Simulation summary

Co3As [Pm-3n]; DFT-PBEsol (remark: without LO-TO splitting); top zone-centre optical mode: 349 1/cm
zinc-blende magnesium selenide; PET-MAD-S 1.6 (machine-learned potential); volume per atom: 26.4 Å^3/atom
monoclinic TiVPtS6 [Cm, monoclinic], on the lattice of TiVPtSe6; MS-B86bl; computed energy band gap: 0.00 eV
L12 Pt3In [Pm-3m], -0.8% uniaxial strain along [110]; DFT-PBEsol; volume per atom: 15.9 Å^3/atom; vs measured: unstrained Pt3In (Pm-3m): volume 15.86 Å³/atom (diffraction)
BaSrZr2As4O16 [C2/m]; PET-OMat-S (machine-learned potential); volume per atom: 16.3 Å^3/atom
monoclinic Ni5AgCu4Sb2 [Cm, monoclinic]; DFT-HSE06; volume per atom: 13.1 Å^3/atom
orthorhombic Os4O5 [Cmcm, orthorhombic]; DFT-r2SCAN; volume per atom: 12.2 Å^3/atom
hexagonal TiNb2AlC2 [P63/mmc, hexagonal]; DFT (LDA); density of states within about 0.4 eV of the Fermi energy: 0.309 states/eV per atom
tetragonal HfTaNb2Ni4Si8 [I4mm, tetragonal], spins alternating (101) planes; DFT-r2SCAN; net spin moment: 0.00 Bohr magnetons per atom
UIrSn2 [Immm]; DFT-PBEsol; mass density: 12.42 g/cm3; average nearest-neighbor distance: 2.739 angstrom; length of lattice vector a: 4.504 angstrom; cell length b: 9.444 angstrom; lattice constant c: 16.78 angstrom; d_avg (Sn site to first-shell neighbours): 2.690 angstrom
monoclinic Hf2WS2Se4 [Cm, monoclinic]; rev-vdW-DF2; average distance from the W site to its 6 nearest neighbors: 2.525 angstrom
B2 lead(II) sulfide; DFT (LDA); density of states within about 0.2 eV of the Fermi energy: 0.380 states/eV per atom; Fermi velocity averaged over the Fermi surface: 5.198 10⁵ m/s
scheelite-type calcium molybdate; WC (remark: doubtful: it includes the strain energy of another functional's geometry); formation energy per atom: -2.58 eV atom⁻¹; vs measured: formation enthalpy -1541.4 kJ/mol (single crystal, 298 K)
orthorhombic Ag2TiSSe2 [Cmc21, orthorhombic]; DFT-PBEsol; computed energy band gap: 0.23 eV
trigonal TiZrSnSe6 [P312, trigonal]; r2SCAN+rVV10; elastic modulus C44: 8.81 GPa; Poisson's ratio (Hill): 0.266
tetragonal NiTaF6 [P4/mmm, tetragonal], P4/mmm order with 33% unlike pairs; HSEsol; net spin moment: 0.25 Bohr magnetons per atom
monoclinic RhSnTe [P21/c, monoclinic]; PET-OMat-S (machine-learned potential); VRH shear modulus G: 45.49 GPa; isotropic Young's modulus in the Voigt–Reuss–Hill (VRH) scheme: 117.0 GPa; Poisson's ratio (Hill): 0.285; polycrystalline longitudinal sound velocity: 4.251 km s⁻¹; transverse elastic wave velocity in the polycrystal: 2.330 km s⁻¹; Debye characteristic temperature from elastic data: 271.7 K
MoSi2-type Ti2Pd [I4/mmm], +2.25% shear strain between [100] and [001]; PET-OMAD-S (machine-learned potential); strain energy: 2.148 meV/atom; tangential stress: 1.952 GPa
monoclinic ordered Al2Te0.5Se2.5 [C2, monoclinic]; DFT-PBEsol; reciprocal of the direction-averaged inverse hole effective mass: 0.844 m0; VRH shear modulus G: 37.22 GPa; isotropic Young's modulus in the Voigt–Reuss–Hill (VRH) scheme: 95.99 GPa; 50th-percentile optical transition energy: 4.316 eV; Poisson's ratio (Hill): 0.289
orthorhombic Fe2Pt2Ni3 [Cmmm, orthorhombic], +0.5% uniaxial strain along [100]; BEEF-vdW; density of states within about 0.2 eV of the Fermi energy: 1.081 states/eV per atom; spin polarisation of the electronic states near the Fermi level: -58.03 %; largest single-site spin moment (m_max): 2.661 Bohr magnetons
monoclinic Co6PtPd [Cm, monoclinic]; MACE-MPA-0 (machine-learned potential); volume per atom: 12.2 Å^3/atom
orthorhombic PdCo2PtGe2 [Amm2, orthorhombic], at 4.5 GPa; DFT-PBEsol; volume per atom: 13.1 Å^3/atom
hexagonal PdPtNi6 [P-6m2, hexagonal], spins ferromagnetic; DFT-r2SCAN; density of states within about 0.2 eV of the Fermi energy: 1.692 states/eV per atom; spin polarisation of the electronic states near the Fermi level: -83.98 %; largest single-site spin moment (m_max): 0.818 Bohr magnetons
SrNi2O3 [Cmmm]; DFT-r2SCAN; density of states within about 0.2 eV of the Fermi energy: 0.422 states/eV per atom; spin polarisation of the electronic states near the Fermi level: -40.62 %; largest single-site spin moment (m_max): 0.385 Bohr magnetons
rhombohedral YNi4GaAl2 [R-3m, rhombohedral]; optB88-vdW; density of states within about 0.2 eV of the Fermi energy: 0.427 states/eV per atom
monoclinic WAs4 [C2/c, monoclinic]; DFT-r2SCAN; average distance from the As site to its 4 nearest neighbors: 2.496 angstrom
Ta5C4N [R-3m]; DFT (LDA) (remark: doubtful: it includes the strain energy of another functional's geometry); formation energy per atom: -0.79 eV atom⁻¹
hexagonal YGaGe [P63/mmc, hexagonal]; DFT-HSE06; formation energy per atom: -0.69 eV atom⁻¹
tetragonal Y3Fe2Au [P4/mmm, tetragonal]; PET-OMat-S (machine-learned potential); formation energy per atom: -0.17 eV atom⁻¹
rhombohedral Ca4LiSn2 [R-3m, rhombohedral]; MS1 (remark: doubtful: it includes the strain energy of another functional's geometry); formation energy per atom: -0.54 eV atom⁻¹
Na2PdCl6 [R-3]; r2SCAN-L; effective mass of electrons: 1.93 m0
rhombohedral cadmium telluride [R-3m, rhombohedral]; r2SCAN+D3(BJ); effective mass of electrons: 0.16 m0; vs measured: CdTe (zincblende, F-43m): electron mass 0.11 m_e (300 K)